Simulation summary

Task: estimate the DFT (r2SCAN) result for F<sub>12</sub>K<sub>4</sub>MnZn<sub>3</sub> (R-3m, rhombohedral).
Answer: largest spin moment on one atom 4.610 μB

Task: estimate the DFT (PBE) result for elpasolite CLYC (-1% biaxial strain in the (110) plane).
Answer: density 3.232 g/cm³, mean distance to the nearest neighbour 2.848 Å, shortest distance from Y to its first shell of neighbours 2.641 Å, longest distance from Y to its first shell of neighbours 2.643 Å and strain normal to the (110) plane 0.757 %
As measured, unstrained Cs2LiYCl6 (Fm-3m) has a density of 3.31 g/cm³.

Task: estimate the DFT (PBE) result for F<sub>2</sub>LuSe<sub>2</sub>Y (R-3m, rhombohedral).
Answer: static permittivity 16.8

Q: What does DFT (r2SCAN) give for CoMo (Pm-3m, cubic)?
A: The net moment is 1.21 μB/atom.

Task: estimate the DFT (r2SCAN) result for Al<sub>3</sub>GaN<sub>4</sub> (Cm, monoclinic) (+1% biaxial strain in the (001) plane, other dimensions held).
Answer: mean electron mass 0.27 m_e

Task: estimate the DFT (r2SCAN) result for TiVC2 (R-3m).
Answer: computed band gap 0.00 eV

Task: estimate the SevenNet-l3i5 (machine-learned potential) result for O<sub>6</sub>Pb<sub>2</sub>TaTi (P4/mmm, tetragonal) (+1% uniaxial strain along [100]).
Answer: volume 13.3 Å³/atom

Q: What does DFT (LDA) give for Re<sub>2</sub>S<sub>3</sub>Se (P3m1, trigonal)?
A: The elastic constant C33 is 78.37 GPa, the elastic constant C44 is 29.13 GPa and the Poisson's ratio (Hill average) is 0.229.

Q: What does PET-OMat-S (machine-learned potential) give for PbSiC2 (P3m1) (P3m1 order with 25% unlike pairs)?
A: The volume is 14.4 Å³/atom.

Q: What does DFT (PBE) give for CGe<sub>2</sub>Si<sub>2</sub>Ta (Imm2, orthorhombic)?
A: The density of states within about 0.2 eV of the Fermi level is 0.320 states/eV per atom.

Q: What does DFT (r2SCAN) give for Rb2KNbO8 (I-42m)?
A: The mean electron mass is 2.64 m_e.

Task: estimate the DFT (PBE) result for B<sub>2</sub>FeNi (Imma, orthorhombic).
Answer: density of states within about 0.2 eV of the Fermi level 0.401 states/eV per atom, spin polarisation near the Fermi level -42.10 % and largest spin moment on one atom 0.864 μB

Q: What does DFT (PBE) give for murdochite-type Ni6MnO8 (Fm-3m) (remark: not the ground state)?
A: The density of states within about 0.4 eV of the Fermi level is 0.479 states/eV per atom, the spin polarisation near the Fermi level is -12.94 % and the largest spin moment on one atom is 2.739 μB.

Task: estimate the DFT (PBEsol) result for B<sub>4</sub>Fe<sub>2</sub>Mo (Immm, orthorhombic) (-1.5% uniaxial strain along [010]).
Answer: lattice constant a 2.983 Å, lattice constant b 3.022 Å, lattice constant c 12.57 Å, density 7.350 g/cm³, mean distance to the nearest neighbour 1.941 Å and shortest distance from B to its first shell of neighbours 1.790 Å
Measurements on B4Fe2Mo (Immm) find a = 2.987, b = 3.097, c = 12.75 Å (single crystal, 293 K, single-crystal X-ray diffraction, on the paper's own axes).

Task: estimate the DFT (PBE) result for AsNb<sub>6</sub>P<sub>5</sub> (Cm, monoclinic) (+1% uniaxial strain along [001]).
Answer: lattice constant a 11.95 Å, lattice constant b 3.357 Å, lattice constant c 10.18 Å, density 6.681 g/cm³, mean distance to the nearest neighbour 2.545 Å and shortest distance from As to its first shell of neighbours 2.602 Å

Q: What does PET-OMAD-S (machine-learned potential) give for β′-RuTa (-1% biaxial strain in the (110) plane)?
A: The volume is 15.3 Å³/atom.
In the lab, unstrained RuTa (P4/mmm) shows a volume of 15.96 Å³/atom (diffraction).